1. NbPO5 (P4/nmm): GGA-PBEsol computed band gap 3.27 eV
2. tetragonal CoCu3 (P4/mmm): PET-OMat-S (machine-learned potential) ΔE_f 0.09 eV/atom
3. orthorhombic NbMo5IrPt (Pmm2): GGA-PBE volume 15.9 Å³ per atom
4. cubic Mn3NiN (Pm-3m), +1.5% uniaxial strain parallel to [001]: LDA magnetic moment per atom 1.09 μ_B/atom
5. hexagonal PbInNH2 (P-6m2), with the lattice vectors of CaInNH2: rev-vdW-DF2 (remark: doubtful) DOS near E_F (about ±0.2 eV) 0.115 states/eV per atom
6. SnGe2O6 (C2): GW (G0W0 from PBE) computed band gap 4.66 eV
7. trigonal Ga3AlN4 (P3m1), -1% uniaxial strain parallel to [0001]: GW (G0W0 from PBE) computed smallest direct gap 3.458 eV [expt.: Ga3AlN4 (alloy, P63mc): band gap = 3.95 eV (film, 106 nm, 300 K, spectroscopic ellipsometry)]
8. rhombohedral In4AlAs2Sb3 (R3m): PET-OMAD-S+D3(BJ) (machine-learned potential) G_H 21.69 GPa, VRH Young's modulus 57.12 GPa
9. RuNbO4 (Cmmm): GGA-PBE magnetic moment per atom 0.17 μ_B/atom
10. tetragonal Pb2ZrTiO6 (P4mm): HSE computed band gap 3.76 eV
11. γ-Cu5Zn8, under biaxial strain of -1% in the (001) plane: GGA-PBE volume 13.3 Å³ per atom [expt.: unstrained Cu5Zn8 (I-43m): volume = 13.46 Å³/atom (diffraction)]
12. TaNb2MoCo8 (R3m): GGA-PBEsol cell parameter a 4.676 Å, lattice parameter c 22.92 Å, density 10.72 g/cm^3, average nearest-neighbor distance ⟨d_NN⟩ 2.432 Å, shortest Nb–neighbor distance in the first coordination shell 2.652 Å, maximum distance from Nb to its first-shell neighbors 2.944 Å